orthorhombic magnesium diselenite (Pbcn, orthorhombic), Se-site In, 1 in 8 by r²SCAN (remark: doubtful: it includes the strain energy of another functional's geometry) -> substitution energy 0.2 eV
monoclinic Cu2GeS3 (Cc), (010) surface, 17.0 Å film by B3LYP -> calculated E_gap 1.5 eV [experiment: bulk Cu2GeS3 (Cc): band gap = 1.65 eV (powder, 295 K, quantum-efficiency edge)]
Si2CGe (P3m1), (11-20) surface, 7.0 Å film by optB88-vdW (remark: doubtful: it includes the strain energy of another functional's geometry) -> surface energy σ 1.0 J/m^2
trigonal GaInSbAs (P3m1, trigonal), (11-20) surface, 4.3 Å film by LDA -> calculated E_gap 1.4 eV
4H-cadmium diiodide (P6_3mc, hexagonal), 2D sheet, 1 layer by r2SCAN+D3(BJ) -> cleavage energy 0.2 J/m^2
PdSn4 (Ccce), (001) surface, 9.6 Å film by PBEsol -> electronic DOS in a window of about ±0.2 eV centered on the Fermi energy 0.511 states/eV per atom
anatase hafnium(IV) oxide, (100) surface, 8.0 Å film by PBEsol -> surface energy σ 1.1 J/m^2
columbium, (111) surface, 4.7 Å film by rev-vdW-DF2 -> calculated E_gap 0.0 eV [experiment: bulk Nb (Im-3m): band gap = 0 eV (a metal, no gap)]
orthorhombic Hf2PbCaO6 (Pmm2, orthorhombic) by PBEsol -> D_calc 8.320 g/cm^3, ⟨dNN⟩ 2.113 Å, lattice parameter along the a axis 4.069 Å, lattice constant b 8.165 Å, c lattice constant 4.207 Å, mean Hf–neighbor distance (5 nearest neighbors) 2.046 Å
trigonal Al6As2PSb3 (P31m, trigonal) by PW91 (remark: doubtful: the gap is so narrow that the bands may be inverted) -> conduction-band effective mass 0.11 m_e
tetragonal RhLi4H4 (I4/m, tetragonal), neutral vacant H site, 36-atom cell by AM05 -> electronic DOS in a window of about ±0.4 eV centered on the Fermi energy 0.140 states/eV per atom
half-Heusler NiScSb, neutral Sc interstitial, 24-atom cell by r²SCAN (remark: doubtful: the moment doesn't fit the electron count, so bands are partly filled on this k-mesh) -> calculated largest gap near EF 0.262 eV, calculated HOMO-LUMO energy gap ΔEHL 0.000 eV [experiment: undoped NiScSb (F-43m): band gap = 0.38 eV (Arrhenius fit of resistivity)]
rhombohedral SiC3 (R3m, rhombohedral), (11-20) surface, 8.5 Å film by PET-OMat-S (machine-learned potential) -> surface energy σ 1.9 J/m^2
rhombohedral Ti2CN (R-3m, rhombohedral), (11-20) surface, 7.5 Å film by r²SCAN -> electronic DOS in a window of about ±0.2 eV centered on the Fermi energy 0.341 states/eV per atom
HgZnF4 (Cmmm), (100) surface, 7.0 Å film by LDA -> E_vac − E_VBM 8.6 eV
hexagonal InCsO2 (P6_3/mmc, hexagonal), (11-20) surface, 6.8 Å film by LAK -> E_vac − E_VBM 4.4 eV
tetragonal lithium tetrathiophosphate (I-42m, tetragonal), (100) surface, 11.1 Å film by PBEsol -> ⟨dNN⟩ 2.158 Å, vertical distance between the film's topmost and bottommost nuclei 10.63 Å, separation of the closest pair of atoms 2.016 Å
ZnSiN2 (R3m), (11-20) surface, 9.2 Å film by HSE06@PBE -> electron affinity χ 3.8 eV
YNiSb (F-43m), neutral Sb vacancy, 24-atom cell, from the pure elements by r²SCAN -> defect formation energy 4.6 eV
monoclinic LiGeTaO5 (C2/c, monoclinic), Ge-site In, 1 in 4 by PBEsol -> substitution energy 3.3 eV
trigonal Ga2InAs3 (P3m1, trigonal), (11-20) surface, 8.4 Å film by WC -> electron affinity χ 3.9 eV
hexagonal chromium diselenide (P6_3/mmc, hexagonal), neutral vacant Cr site, under +1% of biaxial strain in the (0001) plane, 24-atom cell, Se-rich by rev-vdW-DF2 -> defect formation energy 2.2 eV
rhombohedral lanthanum oxide fluoride (R-3m, rhombohedral) by PBEsol -> lattice parameter along the a axis 4.016 Å, c lattice constant 20.07 Å, D_calc 6.180 g/cm^3, ⟨dNN⟩ 2.443 Å, separation of the closest pair of atoms 2.385 Å [experiment: a = 4.06, c = 20.21 Å; LaOF (phase not stated): density = 6.02 g/cm³]
MnP-type PdGe (Pnma) by PBE -> V/N 17 Å³ per atom [experiment: volume = 15.75 Å³/atom (diffraction)]